Simulation summary

Q: What does r2SCAN meta-GGA give for Cu2GeTe4Zn [I-4] (+1% biaxial strain parallel to (110))?
A: The cell volume per atom is 27.5 Å^3/atom.

Task: estimate the DFT (PBEsol) result for GaLa4Mg3 [R-3m] ([1-100] axis strained uniaxially by +1.5%).
Answer: cell volume per atom 28.7 Å^3/atom

Q: What does rev-vdW-DF2 give for GaAlO3 [R3m] (at 0.5 GPa)?
A: The cell volume per atom is 10.3 Å^3/atom.

Q: What does SevenNet-0+D3(BJ) (machine-learned potential) give for S2Sb [C2/m]?
A: The cell volume per atom is 21.9 Å^3/atom.

Q: What does SevenNet-l3i5 (machine-learned potential) give for CoMoNbTi [F-43m]?
A: The cell volume per atom is 15.2 Å^3/atom.

Task: estimate the r2SCAN+SOC result for AlIrMo [Imma].
Answer: cell volume per atom 14.7 Å^3/atom

Q: What does DFT-LDA give for rock-salt CZr (-3% biaxial strain parallel to (110))?
A: The cell volume per atom is 12.0 Å^3/atom.
As measured, unstrained CZr (Fm-3m) has a volume of 12.98 Å³/atom (298 K, diffraction).

Task: estimate the SG4 result for GeRuTa [P-6m2].
Answer: cell volume per atom 15.1 Å^3/atom

Task: estimate the PET-OMAD-S (machine-learned potential) result for face-centered cubic Pd.
Answer: cell volume per atom 14.5 Å^3/atom
Experiment gives it a volume of 14.75 Å³/atom (diffraction).

Task: estimate the PET-OMat-S+D3(BJ) (machine-learned potential) result for AgLiO4Sr2 [P4/mmm].
Answer: cell volume per atom 13.9 Å^3/atom

Q: What does r2SCAN+rVV10+SOC give for BiLaNa2S3Te [Pm] ([001] axis strained uniaxially by +1%)?
A: The cell volume per atom is 26.6 Å^3/atom.

Q: What does r2SCAN meta-GGA give for Bi2CsF7 [Cmmm]?
A: The cell volume per atom is 19.6 Å^3/atom.